At the SOGGA level, Pt2Nb3Ti3 (No. 155) shows a volume of 16.0 Å³ per atom.
According to PET-MAD-S 1.6 (machine-learned potential), AlCuSTe (No. 40) has a volume of 22.6 Å³ per atom.
According to GGA-PBEsol, V4AuSiC2 (P-6m2) has a volume of 11.6 Å³ per atom.
According to HSE, ZrAg2K2Te4 (No. 21) has a volume of 34.7 Å³ per atom.
According to PET-MAD-S 1.6 (machine-learned potential), BaY3Ru (Pmma) has a volume of 34.5 Å³ per atom.
According to N12, Zr6AlGaP (P-6) has a volume of 19.6 Å³ per atom.
At the r²SCAN level, Ti8In2N4SeS (Imm2) shows a volume of 13.5 Å³ per atom.
According to GGA-PBEsol, NbB (No. 225) has a volume of 12.0 Å³ per atom. Experimentally, NbB (Cmcm) has a volume of 11.39 Å³/atom (diffraction).